DFT results

With r2SCAN+U, we obtain for Fe2CsP5O16 (space group Pc) a V/N of 14 A^3/atom.

With r2SCAN+rVV10, we obtain for Ag3TaS4 (space group Pmn21) a V/N of 23 A^3/atom.

With r2SCAN+rVV10, we obtain for As8S9Cl2 (space group P1) a V/N of 27 A^3/atom.

In the lab, LaVO3 (Pnma) shows a volume of 12.11 Å³/atom (diffraction). With r2SCAN+U, we obtain for LaVO3 (space group Pnma) a V/N of 12 A^3/atom.

Experimentally, IO2 (P21/c) has a volume of 16.22 Å³/atom (298 K, diffraction). With r2SCAN+rVV10, we obtain for diiodine tetroxide (IO2) (space group P21/c) a V/N of 16 A^3/atom.

With DFT-r2SCAN, we obtain for GaNiEu (space group Pnma) a V/N of 19 A^3/atom.

Calculations on anhydrous chrome alum (KCr(SO4)2) (space group P-3) with r2SCAN+U yield a V/N of 13 A^3/atom.

In the lab, CoO2 (Cm) shows a volume of 10.12 Å³/atom (diffraction). Calculations on cobalt(IV) oxide (CoO2) (space group I4/m) (spin polarisation off) with DFT-r2SCAN yield a V/N of 10 A^3/atom.

As measured, KAs (P212121) has a volume of 31.13 Å³/atom (293 K, diffraction). Calculations on KAs (space group P212121) with DFT-PBE yield a V/N of 33 A^3/atom.

With DFT-r2SCAN, we obtain for KSi2BS6 (space group P1) a V/N of 21 A^3/atom.

With DFT-r2SCAN, we obtain for TlYI4 (space group P21/c) a V/N of 46 A^3/atom.

With r2SCAN+rVV10, we obtain for 3R-Ta2CS2 (space group R-3m) a V/N of 16 A^3/atom.

Calculations on CrMnCuO4 (space group Imma) with DFT-r2SCAN yield a V/N of 10 A^3/atom.

In experiments on CsI (Pm-3m), the volume is 47.62 Å³/atom (diffraction). With DFT-HSE06, we obtain for caesium iodide (CsI) (space group Cmcm) a V/N of 54 A^3/atom.

Calculations on CdNi3H (space group Pm-3m) with DFT-r2SCAN yield a V/N of 10 A^3/atom.

Experimentally, AgCsO (I4/m) has a volume of 27.01 Å³/atom (diffraction). Calculations on AgCsO (space group Cmcm) with r2SCAN+rVV10 yield a V/N of 29 A^3/atom.

Measurements on CdAg (Pm-3m) find a volume of 18.46 Å³/atom (diffraction). Calculations on CdAg (space group Pmma) with DFT-r2SCAN yield a V/N of 19 A^3/atom.

Calculations on Th2TeI2 (space group R-3m) with optB86b-vdW yield a V/N of 33 A^3/atom.

Calculations on EuNaO2 (space group R-3m) with r2SCAN+rVV10 yield a V/N of 14 A^3/atom.

Calculations on Fe3CoBa4O11 (space group P4/mmm) with DFT-r2SCAN yield a V/N of 13 A^3/atom.

With rev-vdW-DF2, we obtain for AcHCl2 (space group P63/mmc) a V/N of 25 A^3/atom.

With DFT-HSE06, we obtain for NaTe (space group P63/mmc) (spin polarisation off) a V/N of 32 A^3/atom.

Measurements on LaPO4 (P21/c) find a volume of 12.66 Å³/atom (diffraction). With DFT-r2SCAN, we obtain for LaPO4 (space group Cmcm) a V/N of 14 A^3/atom.

With r2SCAN+rVV10, we obtain for Ba2KTe2 (space group P4/nmm) a V/N of 50 A^3/atom.

Calculations on CeMnGe (space group P4/nmm) with DFT-r2SCAN yield a V/N of 22 A^3/atom.

Calculations on NaAuBr2 (space group R-3m) with DFT-PBE yield a V/N of 36 A^3/atom.

Calculations on CuK3C4 (space group P63/mmc) with DFT-r2SCAN yield a V/N of 24 A^3/atom.

With r2SCAN+rVV10, we obtain for BiLiTe2 (space group P63mc) a V/N of 29 A^3/atom.

With r2SCAN+rVV10, we obtain for SmCsS2 (space group R-3m) a V/N of 30 A^3/atom.

Calculations on H6O2ThBr6 (space group P321) with r2SCAN+rVV10 yield a V/N of 22 A^3/atom.

With r2SCAN0, we obtain for monoclinic lithium zirconium oxide (space group C2/c) a V/N of 10 A^3/atom.

Calculations on DyLiS2 (space group P63mc) with r2SCAN+rVV10 yield a V/N of 20 A^3/atom.